Computed values

At the DFT (r2SCAN) level, Zr4Pd5Sb5 (I-4, #82) shows a bulk modulus B of 113 GPa.
According to DFT (r2SCAN), Hf4Ti2RhIr5Bi2Sb4 (P21/m, #11) has a bulk modulus B of 117 GPa.
At the DFT (r2SCAN) level, LiMgTi2NbC2O3 (R3m) shows a bulk modulus B of 168 GPa.
At the DFT (r2SCAN) level, MgZnAsBr (P-3m1, #164) shows a bulk modulus B of 25 GPa.
According to r2SCAN+rVV10, Hg2SiSe4 (I-42m, #121) has a bulk modulus B of 34 GPa.
According to DFT (r2SCAN), BS (C2/m) has a bulk modulus B of 68 GPa. As measured, BS (rhombohedral r-BS, R-3m) has a bulk modulus of 42.2 GPa (powder, 300 K, synchrotron X-ray diffraction in diamond anvil cell).
According to r2SCAN+U, BaCr2VO6 (C2/m) has a bulk modulus B of 119 GPa.
According to r2SCAN+U, RbCrVO3F3 (P21/m) has a bulk modulus B of 51 GPa.